DFT results

We ran PET-OMat-S (machine-learned potential) on Ti₃WZr₂ in No. 166 (remark: without LO-TO splitting) and found that its highest phonon wavenumber at q = 0 (without LO–TO splitting) is 276 cm^-1.

When Li₃SbS₄ in No. 215 (+1% biaxial strain in the (001) plane, other dimensions held) is calculated with DFT (r2SCAN) (remark: without LO-TO splitting), the highest phonon wavenumber at q = 0 (without LO–TO splitting) is 386 cm^-1.

We ran SCAN on LiPS in No. 11 and found that its ΔHf is -0.76 eV atom⁻¹.

We ran revTPSS on Al₂GaLu₂N₅ in No. 119 and found that its mh* (harmonic average over directions) is 1.180 mₑ.

When SnS₂ in No. 227 (-1.2% uniaxial strain along [001]) is calculated with DFT (r2SCAN), the strain energy is 0.562 meV/atom and the applied uniaxial stress (σ > 0 for tension) is -0.645 GPa.

When AlNi₆As in No. 123 is calculated with DFT (r2SCAN), the ΔHf is -0.30 eV atom⁻¹.

We ran MS0 on ScRbO₂ in No. 194 (-2% uniaxial strain along [1-100]) and found that its mean atomic volume is 14.7 Å³/atom. Experiment gives unstrained ScRbO2 (P63/mmc) a volume of 14.63 Å³/atom (diffraction).

We ran vdW-DF2 on Pb2SnSSe2 in P-3m1 (-1% biaxial strain in the (10-10) plane) and found that its mean atomic volume is 31.1 Å³/atom.

When RhMnHf₂ in No. 123 (+1.6% uniaxial strain along [110]) is calculated with DFT (r2SCAN), the lowest zone-center optical phonon frequency (negative if imaginary) is 80.20 cm^-1.

We ran DFT (r2SCAN) on PtTa₄ in No. 12 and found that its ΔHf is -0.22 eV atom⁻¹.

When Mo₃V₄Hf in No. 123 is calculated with DFT (r2SCAN), the electronic density of states near the Fermi level (within about 0.2 eV) is 1.166 states/eV per atom.

We ran MS-PBEl on Zr₃Li in No. 59 and found that its electronic density of states near the Fermi level (within about 0.2 eV) is 1.028 states/eV per atom.

We ran BEEF-vdW on CoCu₂Br₄ in No. 121 (remark: doubtful) and found that its mh* (harmonic average over directions) is 1.739 mₑ.

When AlV₃ in No. 123 (-2.4% biaxial strain in the (100) plane, other dimensions held) is calculated with MACE-MPA-0 (machine-learned potential), the lowest zone-center optical phonon frequency (negative if imaginary) is 155.8 cm^-1.

We ran hybrid DFT (HSE06) on Sn3Ge2SiN8 in R3m (at 6 GPa) and found that its calculated electronic band gap is 2.18 eV.

We ran DFT (r2SCAN) on Al₃CuP₂Se₂ in No. 115 (-1% biaxial strain in the (001) plane) (remark: doubtful) and found that its static εr is 9.1.